First-principles data

| crystal | symmetry | case | functional | remark | result | experiment |
|---|---|---|---|---|---|---|
| W3Ir2Ni | P4/mmm | - | LDA | - | density of states within about 0.2 eV of the Fermi level 0.638 states/eV per atom | - |
| tetragonal ScPtAu2 | P4/mmm, #123 | - | MN12-SX | - | density of states within about 0.2 eV of the Fermi level 0.483 states/eV per atom; mean Fermi velocity 5.464 10⁵ m/s | - |
| triclinic CaCdGe2As4 | P1, #1 | - | r²SCAN | - | density 4.911 g/cm³; mean distance to the nearest neighbour 2.494 Å; lattice constant a 6.463 Å; lattice constant b 6.475 Å; lattice constant c 15.19 Å; mean distance from the Ca site to its 4 nearest neighbours 2.948 Å | - |
| trigonal Co5NiCu4 | P3m1, #156 | - | SevenNet-0 (machine-learned potential) | - | volume 11.3 Å³/atom | - |
| monoclinic HfPoSe4 | P2/m, #10 | - | r²SCAN+rVV10 | - | energy of formation -0.81 eV/atom | - |
| Lu4CGa2 | I4/mmm | - | SevenNet-0 (machine-learned potential) | - | elastic constant C11 134.1 GPa; elastic constant C12 31.62 GPa; elastic constant C13 31.97 GPa; elastic constant C33 88.69 GPa; elastic constant C44 -0.17 GPa | - |
| Al3Y3AgCuIn | P-6 | - | PBEsol | - | energy of formation -0.49 eV/atom | - |
| rhombohedral NiCu2Sn4 | R-3m, #166 | - | PET-OMat-S (machine-learned potential) | - | bulk modulus 79 GPa | - |
| A15 iron | Pm-3n, #223 | - | r²SCAN | - | density 7.751 g/cm³; mean distance to the nearest neighbour 2.355 Å; lattice constant a 4.574 Å; mean distance from the Fe site to its first shell of neighbours 2.636 Å | Fe (Im-3m): density 7897 kg/m³ (293 K, pure) |
| cubic TiSiO4 (titanium orthosilicate) | F-43m, #216 | - | GW (G0W0@HSE06) | - | calculated smallest direct gap 7.871 eV | - |
| cubic YGaO3 | Pm-3m, #221 | - | PBEsol | - | hole mass (harmonic mean over directions) 0.786 m_e; shear modulus (Hill average) 107.5 GPa; Young's modulus (Hill average) 273.7 GPa; elastic constant C11 362.2 GPa; elastic constant C12 119.9 GPa | - |
| rhombohedral BaCuZn2 | R3m, #160 | - | MS1 | - | density of states within about 0.2 eV of the Fermi level 0.545 states/eV per atom; mean Fermi velocity 5.668 10⁵ m/s; energy relative to the Cmcm structure 4.75 meV/atom | - |
| B2SbAs | Cm | +3% uniaxial strain along [100], other dimensions held | HSE06 | doubtful: two programs disagree under PBEsol | energy relative to the unstrained cell 11.94 meV/atom | - |
| trigonal CoAuCu3In | P3m1, #156 | - | r²SCAN | - | density 10.98 g/cm³; mean distance to the nearest neighbour 2.583 Å; lattice constant a 4.294 Å; lattice constant c 5.314 Å; mean distance from the Co site to its 14 nearest neighbours 2.803 Å | - |
| tetragonal TaCoGe | P42/mmc, #131 | - | PBEsol+DMFT | - | largest lasting moment of a d shell in the paramagnet 0.131 μB; largest instantaneous moment of a d shell 1.417 μB; mass enhancement of the quasiparticles 1.166 | - |
| orthorhombic PbAg2GeO4 | I222, #23 | pressure: 8 GPa | vdW-DF-C09 | - | hole mass (harmonic mean over directions) 0.807 m_e | - |
| trigonal PbSb2O6 (lead metaantimonate) | P-31m, #162 | pressure: 5 GPa | MS2 | - | volume 13.9 Å³/atom | PbSb2O6 (P-31m) at ambient pressure: volume 14.49 Å³/atom (diffraction) |
| Ba2LaAcO4I2 | Amm2 | - | r²SCAN | - | energy of formation -3.14 eV/atom | - |
| LaPdZn | Pnma | -2% uniaxial strain along [001] | r²SCAN | - | density of states within about 0.4 eV of the Fermi level 0.646 states/eV per atom; energy relative to the unstrained cell 1.146 meV/atom; uniaxial stress, positive in tension -0.507 GPa | - |
| cubic NbFe2 | Fd-3m, #227 | - | PBEsol | - | density 9.100 g/cm³; mean distance to the nearest neighbour 2.499 Å; lattice constant a 6.684 Å; mean distance from the Nb site to its 16 nearest neighbours 2.802 Å | - |
| hexagonal BaAgBi | P63/mmc, #194 | - | MACE-MPA-0 (machine-learned potential) | - | elastic constant C44 19.26 GPa; Poisson's ratio (Hill average) 0.227; longitudinal speed of sound in a polycrystal 2.722 km/s; transverse speed of sound in a polycrystal 1.619 km/s; elastic Debye temperature 165.3 K | Debye temperature 173 K (single crystal, calorimetric, low-temperature Cp/T fit with T^3 and T^5 terms) |
| rhombohedral GdKS2 | R-3m, #166 | - | r²SCAN | - | largest spin moment on one atom 6.767 μB | - |
| monoclinic ZrTi4Ir | C2/m, #12 | - | LDA | - | density of states within about 0.2 eV of the Fermi level 1.199 states/eV per atom | - |
| cubic MoMnIrGe | F-43m, #216 | - | PBEsol+SOC | doubtful | density of states within about 0.2 eV of the Fermi level 0.365 states/eV per atom; largest spin moment on one atom 2.694 μB; largest orbital moment on one atom, in size 0.055 μB | - |